First-principles data

Experimentally, C7H8Cl2O4 (C2) at ambient pressure has a volume of 11.42 Å³/atom (100 K, diffraction). With MACE-MPA-0+D3(BJ) (machine-learned potential), we obtain for monoclinic C7H8Cl2O4 in C2 (under 2 GPa) a volume of 10.7 Å³/atom.

Calculations on BaCaHgP2 in P1 (P1 order with 64% unlike pairs) with PET-MAD-S 1.6+D3(BJ) (machine-learned potential) yield a volume of 26.6 Å³/atom.

Calculations on monoclinic TiWNiCu in Pm with r2SCAN+rVV10 yield a density of states within about 0.2 eV of the Fermi level of 0.616 states/eV per atom.

With LDA, we obtain for Ga2TeSe4 in I4/m (+2% uniaxial strain along [001]) a mean electron mass of 0.22 m_e.

Calculations on hexagonal KLaO2 in P63/mmc with PBEsol (remark: doubtful) yield a hole mass (harmonic mean over directions) of 1.720 m_e.

With MACE-MPA-0 (machine-learned potential), we obtain for cubic Sc3S4 in I-43d a bulk modulus of 84 GPa.

Calculations on CrCoPt6 in P4mm with r2SCAN yield a density of states within about 0.4 eV of the Fermi level of 0.971 states/eV per atom and a largest spin moment on one atom of 3.193 μB.

Calculations on simple hexagonal Sn with LDA (VWN) yield a density of states within about 0.2 eV of the Fermi level of 0.493 states/eV per atom and a mean Fermi velocity of 14.21 10⁵ m/s.

With RPA@r2SCAN, we obtain for orthorhombic Ti5W in Amm2 an energy of formation of 0.09 eV/atom.

With PBEsol, we obtain for tetragonal Fe7Pt2Pd5 in P4/mmm (lattice fixed to that of Fe7Pt2Ni5) a net moment of 1.51 μB/atom.

Calculations on trigonal CsInBiH in P3m1 (-2% equibiaxial strain in (0001)) with sX-LDA yield an onset of strong absorption (10 per μm) of 1.815 eV, a reflectance at 589 nm of 30.50 %, a refractive index at 589 nm of 3.347, an extinction coefficient at 589 nm of 0.608, a refractive index at 193 nm of 0.759 and an extinction coefficient at 193 nm of 1.606.

Calculations on tetragonal Cr3C2 in P4/mbm (+0.5% equibiaxial strain in (110)) with PET-OMAD-S (machine-learned potential) yield an energy relative to the unstrained cell of 0.666 meV/atom and a mean in-plane stress, positive in tension of 2.581 GPa.